First-principles data

| formula | symmetry | system | functional | atomic volume [Å^3/atom] | expt. |
|---|---|---|---|---|---|
| wurtzite mercury selenide | - | - | PBE+D3(BJ) | 30 | HgSe (F-43m): volume = 28.07 Å³/atom (diffraction) |
| Sn2Ge2SSe7 | Cm | +1% uniaxial strain along [001] | PET-MAD-S 1.6+D3(BJ) (machine-learned potential) | 24 | - |
| ordered Sc0.25Ga0.75N | P-6m2, no. 187 | P = 4.5 GPa | PBE | 12 | - |
| VN | P63/mmc | - | rSCAN | 9 | VN (Fm-3m): volume = 8.77 Å³/atom (diffraction) |
| CoVS4 | Cmmm | - | SevenNet-0 (machine-learned potential) | 16 | - |
| Pb2BiNbO6 | Amm2, no. 38 | - | r2SCAN | 17 | - |
| Zn3SSeTe | Imm2, no. 44 | - | PET-OMAD-S (machine-learned potential) | 23 | - |
| ordered Sn0.6Si0.4 | Cm, no. 8 | -1% (001) biaxial strain | GFN1-xTB (tight binding) | 28 | - |
| hexagonal mercuric oxide | P3121, no. 152 | - | revPBE+D3(BJ) | 17 | HgO (Imm2): volume = 16.13 Å³/atom (diffraction) |
| Dy2FeSn3 | P63/mmc, no. 194 | - | PBE | 23 | - |
| CuO (cupric oxide) | F-43m, no. 216 | - | PBE | 12 | CuO (C2/c): volume = 10.13 Å³/atom (diffraction) |
| Ag2NiSn | P4/nmm | +2% biaxial strain in the (110) plane | PET-MAD-S 1.6 (machine-learned potential) | 17 | - |